monoclinic NaGaBi (space group C2/m), +2.4% shear strain between [100] and [010]
functional: DFT (PBEsol)
DOS near E_F (about ±0.2 eV): 0.125 states/eV per atom
strain energy per atom: 0.362 meV per atom
shearing stress: 0.175 GPa

rhombohedral Sb4Te2S (space group R-3m)
functional: HSE06+D3(BJ)
formation energy from the elements: -0.14 eV per atom

trigonal TiVCSi (space group P-3m1)
functional: HSE12s
lowest zone-centre optic mode frequency (negative when imaginary): 137.2 cm-1

cubic Sr6N2BiP (space group Fm-3m)
functional: PET-OMAD-S+D3(BJ) (machine-learned potential)
bulk modulus K: 51 GPa

Sb4S2SeTe3 (space group Imm2)
functional: BEEF-vdW
formation energy from the elements: 0.03 eV per atom

delafossite LaCuO2 (space group R-3m), -1.5% biaxial strain in the (11-20) plane
functional: r²SCAN0
calculated direct band gap: 5.007 eV

CoPd2Ge4 (space group C2/m)
functional: DFT (PBEsol)
volume: 15.4 Å3/atom

orthorhombic MnCr5 (space group Cmmm), on the lattice of MoCr5
functional: revTPSS
calculated band gap: 0.00 eV

RbCl2 (space group I4/mmm)
functional: BEEF-vdW
electron band mass: 1.65 m_e

HfPdNiAl (space group F-43m)
functional: SCAN
volume: 14.9 Å3/atom

SiHBr3 (space group P63)
functional: HSE06+D3
remark: without LO-TO splitting
top zone-centre optical mode: 2310 cm-1

tetragonal InAl4N4As (space group I-4)
functional: r2SCAN meta-GGA
theoretical density: 4.431 g/cm3
⟨d_NN⟩: 1.981 angstrom
lattice parameter a: 7.409 angstrom
lattice parameter c: 4.828 angstrom
average N-site bond length (4 nearest neighbors): 1.994 angstrom

tetragonal Mn2B (space group I4/mcm), at 8 GPa
functional: vdW-DF-cx
calculated band gap: 0.00 eV
experiment: Mn2B (phase not stated) at ambient pressure: band gap = 0 eV (a metal, no gap)

SrIn2SnO6 (space group R-3)
functional: SevenNet-l3i5 (machine-learned potential)
lowest zone-centre optic mode frequency (negative when imaginary): 92.70 cm-1

triclinic HfTiZr2O2 (space group P1), at 3 GPa
functional: r2SCAN meta-GGA
largest Zr–ligand distance in the first coordination shell: 2.362 angstrom
relative volume change: -1.627 %

cubic HfFeRhTl (space group F-43m)
functional: r²SCAN-L
formation energy from the elements: -0.11 eV per atom

rhombohedral MgAlInGeO6 (space group R3), on the lattice of MgAlInSnO6
functional: HSE06+BSE
index of refraction n at a wavelength of 589 nm accounting for electron-hole attraction: 2.003

rhombohedral AuScO2 (space group R-3m), on the lattice of AgScO2
functional: SevenNet-l3i5 (machine-learned potential)
shear modulus (VRH average): 38.25 GPa
polycrystalline Young's modulus (Hill): 104.4 GPa
elastic modulus C11: 173.3 GPa
elastic modulus C12: 77.18 GPa
elastic modulus C13: 103.2 GPa
elastic modulus C33: 302.6 GPa

monoclinic VHg (space group P21/m)
functional: mBEEF
remark: doubtful
DOS near E_F (about ±0.2 eV): 0.830 states/eV per atom

monoclinic C2H6Hg (space group P21/c), at 2 GPa
functional: HSE06+D3
electron band mass: 0.87 m_e

orthorhombic InAl2As3 (space group Imm2), +1% uniaxial strain along [001]
functional: DFT (PBEsol)
electron band mass: 0.07 m_e

tetragonal LaGaO (space group P4/nmm)
functional: MACE-MPA-0 (machine-learned potential)
formation energy from the elements: -2.12 eV per atom

cubic CaAs (space group F-43m)
functional: PET-MAD-S 1.6 (machine-learned potential)
formation energy from the elements: -0.45 eV per atom

tetragonal PbHgTe2 (space group P4/mmm)
functional: r2SCAN meta-GGA
DOS near E_F (about ±0.2 eV): 0.498 states/eV per atom

rock-salt CdO, -1% biaxial strain in the (110) plane
functional: r2SCAN meta-GGA
volume: 12.9 Å3/atom
experiment: unstrained CdO (Fm-3m): volume = 12.94 Å³/atom (diffraction)

orthorhombic Co5GaC2 (space group Immm), +1% biaxial strain in the (001) plane, other dimensions held
functional: HSE06 hybrid DFT
DOS near E_F (about ±0.4 eV): 0.250 states/eV per atom
DOS spin polarization near E_F: -3.56 %
maximum spin magnetic moment on a single atom: 2.013 Bohr magnetons

trigonal SrCaAu2Ga2 (space group P-3m1), -3% uniaxial strain along [0001], other dimensions held
functional: OFR2
remark: doubtful: the k-mesh, or the interpolation on it, may be too coarse
DOS near E_F (about ±0.2 eV): 0.534 states/eV per atom

cubic Bi2Ge2O7 (space group Fd-3m)
functional: TM
volume: 12.1 Å3/atom

CsCN (space group Cc), at 0.5 GPa
functional: PET-OMAD-S (machine-learned potential)
shear modulus (VRH average): 3.41 GPa
polycrystalline Young's modulus (Hill): 9.52 GPa
Poisson's ratio (Voigt–Reuss–Hill average): 0.394
polycrystalline longitudinal elastic wave velocity v_l: 2.531 km s⁻¹
aggregate shear-wave velocity V_S: 1.058 km s⁻¹
θ_D from the mean sound velocity: 116.2 K

Al4GaP5 (space group I-4)
functional: DFT (PBEsol)
volume: 20.4 Å3/atom

NaTiTa2O6 (space group Fm-3m)
functional: DFT (PBEsol)
DOS near E_F (about ±0.2 eV): 0.404 states/eV per atom
DOS spin polarization near E_F: 61.18 %
maximum spin magnetic moment on a single atom: 1.784 Bohr magnetons

hexagonal ZrCr6Ge6 (space group P6/mmm), -0.75% uniaxial strain along [0001]
functional: DFT (PBEsol)
DOS near E_F (about ±0.4 eV): 0.846 states/eV per atom
strain energy per atom: 0.943 meV per atom
σ (uniaxial, tension positive): -2.879 GPa